DFT results

- GeSi₃ in Pmn2₁, (010) plane strained biaxially by +3%, remaining dimensions unchanged: GFN1-xTB (tight binding) energy difference ΔE with respect to the unstrained lattice 21.82 meV/atom, mean in-plane stress σ∥ (positive = tensile) 4.659 GPa
- VCrB₇C in Pm, biaxially strained by +2.25% in the (001) plane: PBEsol volume per atom 7.6 Å³ per atom
- Hf₂WTaO₈ in Cmmm: PBEsol (remark: doubtful) D(E) averaged from about 0.4 eV below to about 0.4 eV above EF 0.499 states/eV per atom
- A-lanthanum(III) oxide, biaxially strained by +0.5% in the (0001) plane: PBE (remark: without LO-TO splitting) maximum zone-center phonon frequency (no LO-TO splitting) 426 cm⁻¹ [experimental value: unstrained La2O3 (P-3m1): highest zone-centre phonon = 408 cm⁻¹ (single crystal, Raman spectroscopy)]
- NbSSe, 2D form: PBEsol D(E) averaged from about 0.2 eV below to about 0.2 eV above EF 0.888 states/eV per atom
- V3Zn in Pmm2: PBE D(E) averaged from about 0.2 eV below to about 0.2 eV above EF 1.185 states/eV per atom
- ReMo₃Te₈ in Imm2: rev-vdW-DF2 theoretical density 8.159 g cm⁻³, average nearest-neighbor distance 2.715 Å, cell length a 3.483 Å, b-axis lattice constant 28.40 Å, c-axis length 6.150 Å, average of the 6 shortest interatomic distances from the Re site 2.719 Å
- HfWTa₂Si₄ in Pm: PBEsol volume per atom 15.2 Å³ per atom